Simulation summary

DFT-r2SCAN predicts that KYMgCdSe$_2$S$_2$ (space group #160) has a formation energy from the elements of -1.64 eV per atom.

DFT-r2SCAN predicts that Ti$_4$Au$_4$C$_3$ (space group #164) has an atomic volume of 13.7 Å3/atom.

r2SCAN+rVV10 predicts that 1T-NbTe$_2$ (space group #164) has an atomic volume of 27.2 Å3/atom. In the lab, NbTe2 (C2/m) shows a volume of 26.20 Å³/atom (diffraction).

DFT-r2SCAN gives the (3 1 1) face of ScRu$_2$Ga (space group #225) a specific surface energy of 1.81 J m-2.

the learned potential PET-MAD, at its own relaxed structure and not DFT's predicts that Mg$_2$Pt$_{12}$As$_7$ (space group #174) has a V$_0$ (MLIP-relaxed structure) of 17.29 Å3/atom, an E$_f$ (MLIP energies, MLIP-relaxed geometries) of -0.290 eV per atom and a machine-learned force field energy above the hull of competing phases at MLFF-optimised geometries of 263 meV/atom.

r2SCAN+rVV10 gives Ca$_2$C$_3$ (space group #12) a mass density of 2.67 g/cm³, an energy above the convex hull of competing phases of -163 meV/atom and an E$_{coh}$ of 5.81 eV per atom.

DFT-r2SCAN predicts that Sc$_4$SnO (space group #15) has a mass density of 4.49 g/cm³, an energy above the convex hull of competing phases of 111 meV/atom, an E$_{coh}$ of 5.00 eV per atom and a DOS at E$_F$ of 0.38 per eV per atom.

learned potential, on a structure that it relaxed and DFT didn't gives the (1 1 0) face of CoRuGa$_2$ (space group #225) a hydrogen adsorption energy predicted by a machine-learning interatomic potential on a structure optimised by the potential rather than by DFT of -0.37 eV.

DFT-HSE06 gives K$_2$Zn$_3$H$_8$ (space group #7) a theoretical band gap E$_g$ of 4.48 eV.

DFT-r2SCAN gives B30Cd3Hf11Mg6NaZn (space group P31m) a mass density of 7.38 g/cm³, an energy above the convex hull of competing phases of 65 meV/atom, an E$_{coh}$ of 5.90 eV per atom and a DOS at E$_F$ of 0.11 per eV per atom.

r2SCAN+U predicts that Cu$_3$Be$_4$Al$_5$O$_{16}$ (space group #2) has a mass density of 4.37 g/cm³ and an energy above the convex hull of competing phases of 48 meV/atom.

B3LYP predicts that Sn$_{12}$Ge$_{12}$O$_{47}$S (space group #38) has a total magnetic moment per atom of 0.00 μB/atom.

DFT-r2SCAN gives Sr$_2$Ac$_4$O$_5$S$_3$ (space group #166) a mass density of 6.74 g/cm³ and an E$_{coh}$ of 6.11 eV per atom.

DFT-r2SCAN predicts that Hf$_{12}$Re$_5$Os$_4$Ag$_5$ (space group #83) has a theoretical band gap E$_g$ of 0.00 eV.

r2SCAN+rVV10 predicts that Pb$_2$Sc$_7$N$_6$ (space group #194) (remark: the magnetic order is undecided) has a site magnetic moment (max.) of 0.10 μ_B, a magnetization of 0.04 T and an unsigned degree of spin polarisation at E$_F$ of 12 %.

r2SCAN+rVV10 predicts that La$_4$NiBi$_3$S (space group #160) has a mass density of 7.83 g/cm³, an energy above the convex hull of competing phases of 85 meV/atom, an E$_{coh}$ of 4.95 eV per atom and a DOS at E$_F$ of 0.29 per eV per atom.

DFT-HSE06 gives Sr$_9$Bi$_2$Te$_6$ (space group #63) a theoretical min. direct gap of 1.48 eV and a theoretical E$_{gap}$ with SO coupling of 1.18 eV.

DFT-r2SCAN predicts that TaNi$_5$ (space group #216) has an rms Fermi velocity of 2.71 10⁵ m/s, an unscreened plasma frequency along a of 3.38 eV, a b-axis plasma frequency of 3.38 eV and an intraband plasma frequency for c-axis polarisation of 3.38 eV.

DFT-r2SCAN predicts that interstitial O in Ti8VB18 (space group P6/mmm) has a binding energy E$_b$ of one inserted O atom of -2.36 eV, a ΔV on adding one O atom of 11.4 Å³ and a change in total magnetic moment of the cell on adding one O atom of 0.00 μ_B.

DFT-r2SCAN predicts that AlSi$_2$C$_2$N (space group #36) has a high-frequency dielectric constant ε$_∞$ (r2SCAN) of 5.80.

DFT-r2SCAN gives TaNi$_2$Cu (space group #12) a bulk modulus K of 213 GPa.

DFT-HSE06 predicts that SrPt$_2$O$_5$ (space group #136) has a theoretical band gap E$_g$ of 2.19 eV.

DFT-r2SCAN predicts that LaScGe (space group #189) has a mass density of 5.47 g/cm³, an energy above the convex hull of competing phases of 39 meV/atom, an E$_{coh}$ of 4.74 eV per atom and a DOS at E$_F$ of 0.37 per eV per atom.

DFT-r2SCAN predicts that the (10$\bar{1}$2) face of Ni$_5$ZnGe$_3$ (space group #193) (nonmagnetic calculation) has an E$_{vac}$ − E$_F$ of 4.64 eV.

r2SCAN+rVV10 predicts that In$_2$Te$_2$S (space group #44) has a bulk modulus K of 25 GPa.

DFT-r2SCAN predicts that ZnBeSiO4 (space group R-3) has a mass density of 3.78 g/cm³, an energy above the convex hull of competing phases of 24 meV/atom and an E$_{coh}$ of 5.63 eV per atom.

DFT-r2SCAN gives the (2 0 $\bar{1}$) face of Li$_4$Ca$_2$MgSi$_2$N$_6$ (space group #12) a specific surface energy of 0.84 J m-2.

r2SCAN, of the electrons alone, at long wavelengths gives BaTa$_2$O$_6$ (space group #51) a birefringence δ of 0.214 and a refractive index n of 2.152.

r2SCAN+U predicts that Na$_2$V$_3$O$_8$ (space group #100) (remark: the magnetic order is undecided) has a total magnetic moment per atom of 0.08 μB/atom.

DFT-r2SCAN predicts that the (1 1 0) face of PtIn (space group #198) has an E$_{vac}$ − E$_F$ of 4.34 eV.

DFT-r2SCAN predicts that CrB$_2$ (space group #59) has a bulk modulus K of 225 GPa. Measurements on CrB2 (P6/mmm) find a bulk modulus of 228 GPa.

DFT-r2SCAN gives the (1 $\bar{1}$ 0) face of ordered LuScGa$_{0.25}$Al$_{1.75}$O$_6$ (space group #2) (against: InP) a depth of the valence band maximum below the vacuum level in semilocal DFT of 7.43 eV and a semilocal EA of 2.04 eV.